First-principles data

Cs2OsBr6 (Fm-3m) / DFT (PBEsol) / energy of formation: -1.10 eV/atom
PdPtSi2 (P21) / PET-OMat-S (machine-learned potential) / energy of formation: -0.61 eV/atom
CdMnS2 (R3m) / DFT (PBEsol) (remark: not the ground state) / energy of formation: -0.50 eV/atom
GaTe (gallium(II) telluride) (P63/mmc) / rev-vdW-DF2 / energy of formation: -0.14 eV/atom; vs experimental value: GaTe (C2/m): formation enthalpy -78.8 kJ/mol (298 K, calorimetry)
TiHfSi3Ge (Cm) / r2SCAN meta-GGA / energy of formation: -0.50 eV/atom
NbTaSb2 (Imm2) / DFT (PBEsol) / energy of formation: -0.04 eV/atom
ZnEu2SiP (Cmc21) / PBE+U / energy of formation: -0.60 eV/atom
Pb3La5 (P63/mcm) / revPBE / energy of formation: -0.55 eV/atom; vs experimental value: formation enthalpy -577 kJ/mol, or -0.748 eV/atom (300 K, direct isoperibol calorimetry)
PdBi (P63/mmc) / DFT (PBE) / energy of formation: -0.30 eV/atom
InBSF4 (F-43m) / DFT (PBE) (remark: doubtful: it includes the strain energy of another functional's geometry) / energy of formation: -1.81 eV/atom
NiPt3Ti4Ge4 (R3m) / optB88-vdW (remark: doubtful: it includes the strain energy of another functional's geometry) / energy of formation: -0.81 eV/atom
HgCd5STe5 (Cm) / PET-OMat-S (machine-learned potential) / energy of formation: -0.42 eV/atom
BiLi2AsF12 (P-1) / DFT (PBE) / energy of formation: -2.27 eV/atom
Al3Sc2B3N8 (Pm) / PET-OMat-S+D3(BJ) (machine-learned potential) / energy of formation: -1.19 eV/atom
Al3PAsSb (Cm) / DFT (PBE) / energy of formation: -0.40 eV/atom
AsPN2Br4 (Cm) / PBE+D3(BJ) / energy of formation: -0.20 eV/atom